{"formula": "SrZn", "sg": "Cmcm", "xc": "HSE06", "calculated bandgap energy [eV]": 0.0}
{"formula": "Sr4HfPbO8", "sg": "P2/m", "case": "[001], [010] shear strain component = +4.5%", "xc": "GW (G0W0 from PBEsol)", "calculated bandgap energy [eV]": 3.1}
{"formula": "cubic BaF2", "case": "+1.6% biaxial strain in (110), no Poisson relaxation", "xc": "LMBJ", "calculated bandgap energy [eV]": 9.9, "experimental value": "unstrained BaF2 (Fm-3m): band gap = 10.5 eV"}
{"formula": "Ca5Cu", "sg": "P4/mmm", "xc": "HSE06", "calculated bandgap energy [eV]": 0.0}
{"formula": "BaCaAu2Ag2", "sg": "C2/m", "xc": "r²SCAN", "calculated bandgap energy [eV]": 0.0}
{"formula": "V3C2N", "sg": "Immm", "xc": "r²SCAN", "calculated bandgap energy [eV]": 0.0}
{"formula": "InSeH", "sg": "P-1", "case": "on the lattice of AuSeH", "xc": "rVV10", "calculated bandgap energy [eV]": 0.0}
{"formula": "CaSiAs2", "sg": "I-42d", "xc": "PBEsol0", "calculated bandgap energy [eV]": 2.1}
{"formula": "BaAlGaSe4", "sg": "Ama2", "case": "-1.5% [001] uniaxial strain", "xc": "DD-RSH-CAM", "calculated bandgap energy [eV]": 4.0}
{"formula": "GeC", "sg": "P4_2/mnm", "xc": "GAM", "calculated bandgap energy [eV]": 2.5}
{"formula": "ScAl5N6", "sg": "P3m1", "case": "-3% biaxial strain in the (0001) plane", "xc": "r2SCANh", "calculated bandgap energy [eV]": 4.0}
{"formula": "K6O2S", "sg": "P-31m", "case": "under 6 GPa", "xc": "PBEsol0", "calculated bandgap energy [eV]": 3.6}
{"formula": "Mg2GeSiN4", "sg": "I-4", "xc": "HSE06", "calculated bandgap energy [eV]": 4.8}
{"formula": "VSnS3Se", "sg": "P3m1", "xc": "HSE06+D3(BJ)", "calculated bandgap energy [eV]": 0.0}
{"formula": "Ra4SO3", "sg": "C2/m", "xc": "HSE06", "calculated bandgap energy [eV]": 2.3}
{"formula": "YSc2In2N5", "sg": "I4/mmm", "xc": "RS-DDH", "calculated bandgap energy [eV]": 1.5}
{"formula": "thortveitite-type Sc2Ge2O7", "case": "-3% equibiaxial strain in (100)", "xc": "DD-RSH-CAM", "calculated bandgap energy [eV]": 8.0}
{"formula": "VMn2Al", "sg": "Fm-3m", "xc": "LDA (VWN)", "remark": "doubtful", "calculated bandgap energy [eV]": 0.0}
{"formula": "Ti2TaC3", "sg": "Immm", "xc": "r2SCAN+SOC", "calculated bandgap energy [eV]": 0.0}
{"formula": "scheelite-type LuVO4", "sg": "I4_1/a", "xc": "r²SCAN", "calculated bandgap energy [eV]": 2.9, "experimental value": "LuVO4 (I41/amd): band gap = 3.8 eV (single crystal)"}
{"formula": "MgYAlSn2", "sg": "P3m1", "case": "using the MgYAlGe2 cell parameters", "xc": "HSE03", "calculated bandgap energy [eV]": 0.0}
{"formula": "La2Ag3AuSi4", "sg": "C222", "case": "under 4.5 GPa", "xc": "HSE12", "calculated bandgap energy [eV]": 0.0}
{"formula": "alpha-Ti", "sg": "P63/mmc", "xc": "rMS-RPBEl", "calculated bandgap energy [eV]": 0.0, "experimental value": "band gap = 0 eV (a metal, no gap)"}
{"formula": "TiFeNiAl", "sg": "F-43m", "xc": "PBEsol+SOC", "calculated bandgap energy [eV]": 0.0}
{"formula": "ScPtCo2", "sg": "P4/mmm", "case": "under 10 GPa", "xc": "r²SCAN", "calculated bandgap energy [eV]": 0.0}
{"formula": "t-LaVO4", "xc": "AM05", "calculated bandgap energy [eV]": 3.0, "experimental value": "LaVO4 (P21/c): optical gap = 3.4 eV (roughly, from a Tauc plot that assumes an indirect gap, at room temperature, by diffuse reflectance, on a polycrystal)"}
{"formula": "HfSn2GeO8", "sg": "Cmmm", "xc": "SCAN+rVV10", "calculated bandgap energy [eV]": 2.4}
{"formula": "rutile SnO2", "sg": "P42/mnm", "case": "at 15 GPa", "xc": "HSE06@PBE", "calculated bandgap energy [eV]": 3.5, "experimental value": "SnO2 (rutile, P42/mnm) at ambient pressure: band gap = 3.7 eV"}
{"formula": "RuMn", "sg": "R-3m", "case": "using the NiMn cell parameters", "xc": "HSE06", "calculated bandgap energy [eV]": 0.0}
{"formula": "Cd2Zn3S4Se", "sg": "R3m", "xc": "BLYP+D3(BJ)", "calculated bandgap energy [eV]": 1.5}
{"formula": "MgLuAlO4", "sg": "Imma", "case": "-1% uniaxial strain along [010]", "xc": "r2SCAN50", "calculated bandgap energy [eV]": 8.5}
{"formula": "Pb2AlNbO6", "sg": "I4/m", "xc": "LDA", "calculated bandgap energy [eV]": 2.5}